Calculated properties

formula  space group  system  theory  cell volume per atom [Å3/atom]  experiment
Zn₃CaSr₂  P4/mmm  -  DFT-r2SCAN  27.6  -
AlNbZrC  P6̄m2  -  DFT-r2SCAN  15.8  -
MgHgTe2  R3m  -  DFT-HSE06  34.5  -
ZnS  P6₃mc  at 10 GPa  PET-OMAD-S (machine-learned potential)  17.3  ZnS (10-layer polytype, P63mc) at ambient pressure: volume = 19.76 Å³/atom (diffraction)